First-principles data

Si3GeSn2 in Imm2, +3% uniaxial strain along [010], other dimensions held; r2SCAN+rVV10; calculated Eg 0.00 eV
ordered BaZr0.5Ti0.5O3 in No. 225; PBE (remark: doubtful: it includes the strain energy of another functional's geometry); formation enthalpy -3.28 eV/atom
pyrite-type PdSb2; MACE-MPA-0 (machine-learned potential) (remark: without LO-TO splitting); maximum zone-center phonon frequency (no LO-TO splitting) 177 cm^-1
Pb2ZrNbO6 in Fm-3m; PBEsol; density of electronic states g(E) within roughly 0.2 eV on either side of the Fermi level 0.387 states/eV per atom
ordered In0.5Al0.5P in No. 115, (001) plane strained biaxially by -1.5%, remaining dimensions unchanged; GFN1-xTB (tight binding); energy relative to the unstrained structure 5.384 meV/atom; average in-plane stress (σxx + σyy)/2 (tensile > 0) -2.514 GPa
B20 CoSi in P213; GFN1-xTB (tight binding); isotropic aggregate VP 6.834 km/s; transverse sound velocity vt of the polycrystalline aggregate 3.432 km/s; ΘD (elastic) 507.9 K; vs lab value: Debye temperature = 625 K (B20, from elastic constants)
WVO4 in No. 14, spin-paired calculation; PBE; a-axis length 5.538 Å; b lattice parameter 4.808 Å; unit-cell edge length c 5.556 Å; mass per unit volume 7.764 g/cm^3; mean nearest-neighbour (NN) spacing 1.968 Å
FeMg3S8 in No. 148, (11-20) plane strained biaxially by -4.5%, remaining dimensions unchanged; PBEsol; mean nearest-neighbour (NN) spacing 2.185 Å; shortest Fe–neighbor distance in the first coordination shell 2.211 Å; largest Fe–ligand distance in the first coordination shell 2.250 Å
Rb2SeBr6 in Fm-3m; PBE (remark: doubtful: it includes the strain energy of another functional's geometry); formation enthalpy -1.02 eV/atom
ordered In0.5Ga0.5AlO3 in No. 146; RPBE; effective mass of electrons 0.29 m0
La2Ag3Pd3Al4 in No. 38; PBE; mass per unit volume 7.260 g/cm^3; mean nearest-neighbour (NN) spacing 2.738 Å; a-axis length 8.918 Å; b lattice parameter 5.424 Å; unit-cell edge length c 9.727 Å; mean first-shell distance ⟨R⟩ for the Pd site 2.769 Å
SiO2 in No. 33, biaxially strained by -1.5% in the (001) plane; SCAN; effective mass of electrons 0.53 m0; vs lab value: SiO2 (amorphous): electron mass = 0.5 m_e (film, tunnelling effective mass, thermally grown thin oxide, Fowler-Nordheim tunnelling)
W2MoO9 in No. 65, biaxially strained by -1% in the (010) plane; vdW-DF-cx; calculated Eg 0.15 eV
hcp Re in P63/mmc, +1% biaxial strain in the (11-20) plane; PBE (remark: without LO-TO splitting); maximum zone-center phonon frequency (no LO-TO splitting) 113 cm^-1
MgRuSn4 in No. 140, biaxially strained by +2.4% in the (001) plane; PBE (remark: doubtful); density of electronic states g(E) within roughly 0.4 eV on either side of the Fermi level 0.294 states/eV per atom; energy relative to the unstrained structure 11.92 meV/atom
Nb in Fm-3m; LDA; density of electronic states g(E) within roughly 0.2 eV on either side of the Fermi level 1.505 states/eV per atom; average vF 5.070 10⁵ m/s
Y2CoIn8 in No. 123; r2SCAN+rVV10; formation enthalpy -0.41 eV/atom
Pb3SnTi2O9 in No. 99; LAK (remark: doubtful: it relaxed to a cell whose proportions differ from the given one's by over 8%); direction-averaged hole mass mh (harmonic mean) 0.707 m0
Pb2ZrTiO6 in P4mm, -1% uniaxial strain along [100]; PBE; cell volume per atom 14.4 Å³/atom
RuCoPtSi6 in No. 44, biaxially strained by -0.75% in the (100) plane; LAK; density of electronic states g(E) within roughly 0.2 eV on either side of the Fermi level 0.175 states/eV per atom; energy relative to the unstrained structure 1.709 meV/atom; average in-plane stress (σxx + σyy)/2 (tensile > 0) -2.395 GPa
Y2CoOsO7 in Imma; PBE+U; cell volume per atom 12.1 Å³/atom
ordered CsGe0.5Sn0.5I3 in No. 83; HSE06@PBE; calculated Eg 0.66 eV; vs lab value: CsGe0.5Sn0.5I3 (alloy, R3m): band gap = 1.5 eV (film, optical absorption)
rhombohedral Sb in R-3m, +1% biaxial strain in the (0001) plane; PBE (remark: doubtful); density of electronic states g(E) within roughly 0.2 eV on either side of the Fermi level 0.084 states/eV per atom
CuMnP2O8 in No. 11; PBE+U; cell volume per atom 13.2 Å³/atom
La6ZnAlC2 in No. 123; SevenNet-l3i5 (machine-learned potential); formation enthalpy -0.21 eV/atom
Mn2GaAlO5 in No. 194; PBE+U; cell volume per atom 11.8 Å³/atom
SnMoSe4 in P-6m2; r2SCAN; density of electronic states g(E) within roughly 0.2 eV on either side of the Fermi level 0.230 states/eV per atom
Na3BiSe3 in P213; PBE; formation enthalpy -0.85 eV/atom
Ge3Ga2Se6 in R3m; LDA; density of electronic states g(E) within roughly 0.4 eV on either side of the Fermi level 0.231 states/eV per atom
In4Ga3BN8 in No. 6; PBE; direction-averaged hole mass mh (harmonic mean) 0.159 m0
ordered Mg0.4Zn0.6O in No. 44, biaxially strained by +1% in the (001) plane; r2SCAN; largest Mg–ligand distance in the first coordination shell 1.974 Å; strain along the (001) plane normal -1.550 %
Y2O3 in No. 11; PBEsol; cell volume per atom 13.4 Å³/atom; vs lab value: Y2O3 (Ia-3): volume = 14.89 Å³/atom (diffraction)